Calculated properties

[DFT (r2SCAN)] Ba2MgF6 (Fm-3m): ρ = 5.16 g cm⁻³, energy above the convex hull of competing phases = 64 meV atom⁻¹, atomization energy per atom = 5.24 eV/atom
[DFT (r2SCAN)] RbAgCl2 (Pa-3): ρ = 3.42 g cm⁻³, energy above the convex hull of competing phases = 60 meV atom⁻¹, atomization energy per atom = 2.94 eV/atom
[DFT (r2SCAN)] Li2PtIrTe4 (P-3m1): total magnetic moment per atom = 0.00 μB per atom
[DFT (r2SCAN)] Ta2Be3Al (P6_3/mmc): ΔH_f = -0.32 eV/atom
[DFT (r2SCAN)] Cs3TaSnP4 (Cmm2): mean atomic volume = 38.1 A^3/atom
[DFT-PBE] Li5Ti4Ni5Al6 (R3m): total magnetic moment per atom = 0.00 μB per atom
[DFT-PBE] Ba3I5Cl (P2_1/m): ρ = 2.75 g cm⁻³, energy above the convex hull of competing phases = 42 meV atom⁻¹, atomization energy per atom = 3.44 eV/atom
[DFT (r2SCAN)] EuZn (Pm-3m): mean atomic volume = 25.7 A^3/atom; vs experiment: volume 27.61 Å³/atom (diffraction)
[DFT-PBEsol] OsO2 (osmium dioxide) (P2_1/c): ρ = 11.93 g cm⁻³, DOS at E_F = 0.50 per eV per atom; vs experiment: OsO2 (rutile, P42/mnm): density 11.4 g/cm³
[DFT (r2SCAN)] CaLaMn2Ge4 (I-4m2): maximum magnetic moment on an individual atom = 3.74 μ_B, saturation magnetisation μ_0M_s = 0.02 T, absolute spin polarisation at the Fermi level = 41 %, energetic preference for ferromagnetism over the lowest-lying alternative ordering = -136.1 meV per magnetic atom
[r2SCAN+U] NaTl2CeI6 (Fm-3m): ΔH_f = -1.18 eV/atom
[r2SCAN+rVV10] RbRuBr3 (Pm-3m), no spin: mean atomic volume = 27.0 A^3/atom
[r2SCAN+D3] TaHS2 (Cm): mean atomic volume = 15.2 A^3/atom
[r2SCAN+D3] Ca(ClO4)2·4H2O (P-1): ΔH_f = -0.92 eV/atom; vs experiment: formation enthalpy -465.8 kcal/mol for Ca(ClO4)2(H2O)4 (298 K)
[hybrid DFT (HSE06)] K3PdP2I (Cmcm): calculated E_g^dir = 2.18 eV
[r2SCAN+rVV10] OsTe2 (osmium ditelluride) (Pnnm): mean atomic volume = 23.0 A^3/atom; vs experiment: OsTe2 (Pa-3): volume 21.81 Å³/atom (diffraction)
[DFT (r2SCAN)] MgZn2-type Mo2Ni3Si: shear modulus G = 145 GPa, elastic modulus (E) = 367 GPa
[rev-vdW-DF2] InSI (indium sulfide iodide) (P3m1): total magnetic moment per atom = 0.00 μB per atom
[DFT-PBE] Ni3Ti-type HfPt3, no spin: ΔH_f = -1.07 eV/atom; vs experiment: HfPt3 (P63/mmc): formation enthalpy -513 kJ/mol (298 K)
[DFT (r2SCAN)] Ba4Cu3ReO12 (P3m1): total magnetic moment per atom = 0.10 μB per atom
[r2SCAN+U] CoFe3Sc2O9 (Cm): maximum magnetic moment on an individual atom = 3.80 μ_B, saturation magnetisation μ_0M_s = 0.07 T, energetic preference for ferromagnetism over the lowest-lying alternative ordering = -203 meV per magnetic atom
[G0W0 from r2SCAN] K3Ho(PO4)2 (P2_1/m) (remark: 4f levels left out): calculated smallest vertical QP gap minus fundamental QP gap (G₀W₀ without e–h interaction) = 0.06 eV
[r2SCAN+U] Co2FeSb3O12 (I4_1md): total magnetic moment per atom = 0.00 μB per atom
[r2SCAN+rVV10] Rb3AcBr6 (P2_1/c): total magnetic moment per atom = 0.00 μB per atom